Computed values

formula  symmetry  system  experiment  theory  remark  result
Mo1 N4 Nb3  No. 187  (0001) biaxial strain, ε = +1.5%  -  rev-vdW-DF2  -  calculated band gap 0.00 eV
CO2  P42/mnm  at 1.5 GPa  CO2 (Pa-3) at ambient pressure: volume 14.82 Å³/atom (150 K, diffraction)  rVV10  -  volume 12.6 Å³ per atom
MnCr6Al6  Immm  -  -  r2SCAN meta-GGA  doubtful  formation energy 0.14 eV per atom
Fe3 Rh1  No. 225  -  Fe0.75Rh0.25 (alloy): saturation moment per atom 2.39 μB (0 K)  DFT (PBEsol)  -  net magnetic moment 2.27 μB per atom
C12H12N2Se2  No. 2  at 3 GPa  -  r2SCAN+D3(BJ)  -  volume 9.1 Å³ per atom
Co5 Ga6  No. 71  uniaxially strained by -1% along [100]  -  r2SCAN meta-GGA  doubtful: the average over energy may be far from the value at the Fermi level itself, and can even change the other way  density of states within about 0.4 eV of the Fermi level 0.474 states/eV per atom
Al1 F1 Te1  No. 2  -  -  optPBE-vdW  -  shear modulus (Hill average) 12.15 GPa; Young's modulus (Hill average) 30.38 GPa; Poisson's ratio (Hill average) 0.250
Y4Zn2Al  R-3m  -  -  MACE-MPA-0 (machine-learned potential)  -  formation energy -0.24 eV per atom
Cr2 Ti1 V5  No. 139  -  -  HSE06 hybrid DFT  doubtful: a missing or small moment may come from starting with too little spin, or none  density of states within about 0.2 eV of the Fermi level 1.086 states/eV per atom
Al6 Ir5  No. 71  -  -  r2SCAN meta-GGA  -  volume 14.3 Å³ per atom
Hf1 K2 Li2 Se4  No. 12  -  -  DFT (PBEsol)  doubtful  hole mass (harmonic mean over directions) 0.501 m_e
As1 Br1 Cd3 Cl2  No. 6  -  -  DFT (PBEsol)  -  calculated band gap 0.72 eV
Cl5 Cu1 Li4  No. 160  -  -  AM05  -  mean electron effective mass 0.51 electron masses
InPS3  Immm  -  -  DFT (PBEsol)  -  refractive index at 193 nm 1.760; extinction coefficient at 193 nm 1.825; long-wavelength refractive index (mean over directions) 2.893
PtPdCo3  Imm2  -  -  MACE-MPA-0 (machine-learned potential)  -  volume 13.1 Å³ per atom
Al4 Mo2 Nb1 Pt2  No. 21  at 4 GPa  -  HSE12s+SOC  -  calculated band gap 0.00 eV
Ag2 Ca1 Ge1 S4  No. 121  uniaxially strained by -1% along [001]  -  HSE06 hybrid DFT  -  volume 21.8 Å³ per atom
Mo1 Ta2 Te6  No. 12  -  -  vdW-DF2  -  volume 31.1 Å³ per atom
Fe1 Ge2  No. 136  -  -  SevenNet-l3i5 (machine-learned potential)  -  shear modulus (Hill average) 25.04 GPa; Young's modulus (Hill average) 67.86 GPa; energy relative to the I4/mcm structure 73.04 meV/atom; Poisson's ratio (Hill average) 0.355
Al1 Co5 Ir1 Mo1  No. 38  (100) biaxial strain, ε = -1.5%  -  AM05  doubtful: the average over energy may be far from the value at the Fermi level itself, and can even change the other way  density of states within about 0.2 eV of the Fermi level 1.188 states/eV per atom
ordered Fe5Al0.5Ga2.5  No. 71  -  -  DFT (PBEsol)  -  density of states within about 0.4 eV of the Fermi level 0.839 states/eV per atom; spin polarisation near the Fermi level -53.87 %; largest spin moment on one atom 2.099 μB
Al7 As6 P1  No. 160  (0001) biaxial strain, ε = +2%  -  HSE06+D3(BJ)  -  calculated smallest direct gap 2.410 eV
Au1 Bi1 O1 S1  No. 67  -  -  HSE06 hybrid DFT  doubtful: it includes the strain energy of another functional's geometry  formation energy -0.59 eV per atom
Ag1 C1 Sc2 Sn1  No. 123  -  -  AM05  -  reflectance at 589 nm 47.98 %; refractive index at 589 nm 3.093; extinction coefficient at 589 nm 2.651; refractive index at 193 nm 1.479; extinction coefficient at 193 nm 1.865